* SnGe3 in P-4m2: GFN1-xTB (tight binding) (remark: without LO-TO splitting) highest zone-center phonon frequency 230 cm⁻¹
* PbZnH4 in P4/mmm: MACE-MPA-0 (machine-learned potential) (remark: doubtful: it relaxed to a cell whose proportions differ from the given one's by over 8%; without LO-TO splitting) highest zone-center phonon frequency 816 cm⁻¹
* AlB2-type MgB2: PET-OMAD-S (machine-learned potential) (remark: without LO-TO splitting) highest zone-center phonon frequency 743 cm⁻¹
* 2H-SnS2 in P-3m1, -0.8% biaxial strain in the (0001) plane: PBE+D3(BJ) (remark: without LO-TO splitting) highest zone-center phonon frequency 339 cm⁻¹ [lab value: unstrained SnS2 (P-3m1): highest zone-centre phonon 339 cm⁻¹ (single crystal, room-temperature far-infrared reflectivity)]
* TiTaMoCo9 in P4mm: MACE-MPA-0 (machine-learned potential) (remark: without LO-TO splitting) highest zone-center phonon frequency 270 cm⁻¹
* NaLiCu2S2 in Immm: MACE-MPA-0 (machine-learned potential) (remark: without LO-TO splitting) highest zone-center phonon frequency 407 cm⁻¹
* Cd3ZnSe4 in Pm, at 8 GPa: DFT (PBEsol) (remark: without LO-TO splitting) highest zone-center phonon frequency 259 cm⁻¹
* ScInN2 in P4/mmm, under uniaxial strain of -1% in the [110] direction: DFT (PBEsol) (remark: without LO-TO splitting) highest zone-center phonon frequency 505 cm⁻¹